{"compound": "In₂Ge₂O₅", "space_group": "P3̄m1", "method": "rev-vdW-DF2", "CBM effective mass [m0]": 0.18}
{"compound": "cadmium metastannate (CdSnO₃)", "space_group": "C2/m", "system": "-2% (001) biaxial strain", "method": "r2SCAN meta-GGA", "average volume per atom [Å³ per atom]": 13.0}
{"compound": "Ga₂AlN₃", "space_group": "P3m1", "system": "pressure: 3 GPa", "method": "DFT (PBE)", "average volume per atom [Å³ per atom]": 11.2}
{"compound": "B2 nickel monoaluminide", "space_group": "Pm3̄m", "system": "uniaxial [111] strain of -2%", "method": "PW91", "average volume per atom [Å³ per atom]": 12.0, "measured": "unstrained NiAl (Pm-3m): volume 11.96 Å³/atom (diffraction)"}
{"compound": "GaAlNP", "space_group": "P3m1", "method": "DFT (PBEsol)", "average volume per atom [Å³ per atom]": 15.4}
{"compound": "ordered W₀.₅Mo₀.₅O₂", "space_group": "Cmmm", "system": "uniaxial [010] strain of +1.5%", "method": "DFT (PBE)", "distance from tungsten to the furthest atom in its first coordination sphere [angstrom]": 2.053, "strain averaged over the two transverse directions [%]": -0.208}
{"compound": "Mn₆InGaC₂", "space_group": "Fm3̄m", "system": "alternating spin-up and spin-down (111) planes", "method": "DFT (PBEsol)", "electronic density of states near the Fermi level (within about 0.2 eV) [states/eV per atom]": 0.878, "largest local spin magnetic moment μ_spin [μB]": 1.611, "energy difference ΔE with respect to the ferromagnetically initialised state [meV per Mn atom]": 11.72}
{"compound": "sodium disilicate (Na₂Si₂O₅)", "space_group": "P4/mmm", "method": "SevenNet-l3i5 (machine-learned potential)", "formation energy from the elements [eV atom⁻¹]": -2.23, "measured": "Na2Si2O5 (phase not stated): formation enthalpy -587.28 kcal/mol, or -2.8297 eV/atom (298 K, unstable crystalline form)"}
{"compound": "β-silicon nitride", "space_group": "P6₃/m", "system": "-1% (0001) biaxial strain", "method": "PBEsol+D3(BJ)", "E(ε) − E(0) [meV atom⁻¹]": 3.607, "avg. in-plane stress (+ = tension) [GPa]": -5.595}
{"compound": "CaAgAs", "space_group": "P6₃/mmc", "system": "uniaxial [112̄0] strain of +2%", "method": "mBJ", "computed band-gap energy [eV]": 0.21}
{"compound": "silver chromium disulfide (AgCrS₂)", "space_group": "R3m", "system": "+2% (0001) biaxial strain", "method": "LDA (VWN)", "largest local spin magnetic moment μ_spin [μB]": 2.725, "measured": "unstrained AgCrS2 (R3m): ordered moment 2.66 μB (for Cr, 1.5 K, neutron powder diffraction)"}
{"compound": "K3Bi", "space_group": "Fm-3m", "system": "at 2 GPa", "method": "GW (G₀W₀@PBE)", "computed minimum direct band gap [eV]": 1.323}
{"compound": "tetragonal TiRh", "system": "+2.4% (001) biaxial strain", "method": "PW91", "computed band-gap energy [eV]": 0.00, "measured": "unstrained TiRh (phase not stated): band gap 0 eV (a metal, no gap)"}
{"compound": "1T-HfS2", "space_group": "P-3m1", "method": "HSE06@PBE", "computed band-gap energy [eV]": 1.71, "measured": "band gap 1.96 eV"}
{"compound": "VHfCN", "space_group": "P4/mmm", "system": "+2% (001) biaxial strain", "method": "r2SCAN meta-GGA", "remark": "doubtful", "spin polarisation near the Fermi level [%]": 61.92, "largest local spin magnetic moment μ_spin [μB]": 1.554}
{"compound": "Ru2Ni", "space_group": "P-3m1", "method": "DFT (PBEsol)", "frequency of the lowest Γ-point optical mode (negative values denote imaginary frequencies) [1/cm]": 110.0}
{"compound": "ordered W₀.₅Mo₀.₅S₂", "space_group": "P6̄m2", "system": "pressure: 1 GPa", "method": "PBE+D3(BJ)", "cell length a [angstrom]": 3.142, "unit-cell parameter c [angstrom]": 11.95, "calculated density [g/cm3]": 6.634, "average nearest-neighbor distance [angstrom]": 2.400, "minimum first-shell distance around W [angstrom]": 2.404, "distance from tungsten to the furthest atom in its first coordination sphere [angstrom]": 2.404}
{"compound": "indium arsenide (InAs)", "method": "SCAN", "bulk modulus B [GPa]": 58, "measured": "bulk modulus 57.94 GPa"}
{"compound": "WMoS₃Se", "space_group": "P3m1", "system": "-3% (0001) biaxial strain", "method": "PBE+D3(BJ)", "frequency of the lowest Γ-point optical mode (negative values denote imaginary frequencies) [1/cm]": 33.58, "⟨ε∞⟩": 12.62, "direction-averaged n(0)": 3.553}
{"compound": "palladium (Pd)", "system": "pressure: 1.5 GPa", "method": "r2SCAN meta-GGA", "electronic density of states near the Fermi level (within about 0.2 eV) [states/eV per atom]": 2.055, "average Fermi velocity [10⁵ m/s]": 2.948, "m.p. [K]": 1631, "measured": "Pd (Fm-3m) at ambient pressure: melting point 1825 K (freezing point)"}
{"compound": "ordered Hf₀.₁₂₅Ti₀.₈₇₅Si", "space_group": "Pmmm", "method": "DFT (PBEsol)", "average volume per atom [Å³ per atom]": 14.5}
{"compound": "Ag₁₂Sn₃Sb", "space_group": "Pmm2", "system": "uniaxial [100] strain of +0.5%", "method": "DFT (PBEsol)", "electronic density of states near the Fermi level (within about 0.4 eV) [states/eV per atom]": 0.253, "E(ε) − E(0) [meV atom⁻¹]": 0.137, "uniaxial stress (tension positive) [GPa]": 0.422}
{"compound": "ordered Hf₀.₂₅Zr₀.₇₅S₂", "space_group": "Amm2", "method": "PBE0@PBE", "computed minimum direct band gap [eV]": 2.599}
{"compound": "spinel Ni₃O₄", "system": "shear strain of +2.4% between the [001] and [110] directions", "method": "DFT (PBEsol)", "average nearest-neighbor distance [angstrom]": 1.889, "minimum first-shell distance around O [angstrom]": 1.873, "distance from oxygen to the furthest atom in its first coordination sphere [angstrom]": 1.930}
{"compound": "YTe2I2", "system": "sheet", "method": "r2SCAN+SOC", "E_vac − E_VBM [eV]": 5.76}
{"compound": "ordered Mg₀.₅Zn₀.₅O", "space_group": "Cm", "system": "uniaxial [010] strain of -2.4%", "method": "r2SCAN meta-GGA", "remark": "doubtful", "hole conductivity effective mass (directional harmonic mean) [m0]": 1.003}
{"compound": "CdZnSnO₄", "space_group": "Imma", "system": "[100] axis strained by -4.5%, remaining dimensions unchanged", "method": "DFT-LDA", "computed minimum direct band gap [eV]": 0.622}
{"compound": "NaCu₃F₇", "space_group": "C2/c", "system": "-1.5% (010) biaxial strain", "method": "DFT (PBE)", "remark": "doubtful", "average volume per atom [Å³ per atom]": 12.6, "measured": "unstrained NaCu3F7 (C2/c): volume 12.06 Å³/atom (diffraction)"}
{"compound": "RbMgNdHg", "space_group": "F4̄3m", "method": "PET-OMat-S (machine-learned potential)", "remark": "not the ground state", "polycrystalline shear modulus in the Voigt-Reuss-Hill approximation [GPa]": 9.54, "aggregate Young's modulus Y (VRH) [GPa]": 24.98, "C11 [GPa]": 30.56, "C12 [GPa]": 17.54, "C44 [GPa]": 12.32, "polycrystalline Poisson's ratio ν (Hill average)": 0.310}
{"compound": "delta-niobium nitride", "method": "DFT (PBE)", "average Fermi velocity [10⁵ m/s]": 8.260}
{"compound": "L12 YPt₃", "space_group": "Pm3̄m", "method": "DFT (PBEsol)", "cell length a [angstrom]": 4.062, "calculated density [g/cm3]": 16.71, "average nearest-neighbor distance [angstrom]": 2.872, "measured": "a = 4.075 Å (ordered Cu3Au type)"}
{"compound": "parkerite-type Pd₃Bi₂Se₂", "system": "+1% (010) biaxial strain", "method": "DFT (PBEsol)", "average volume per atom [Å³ per atom]": 21.5}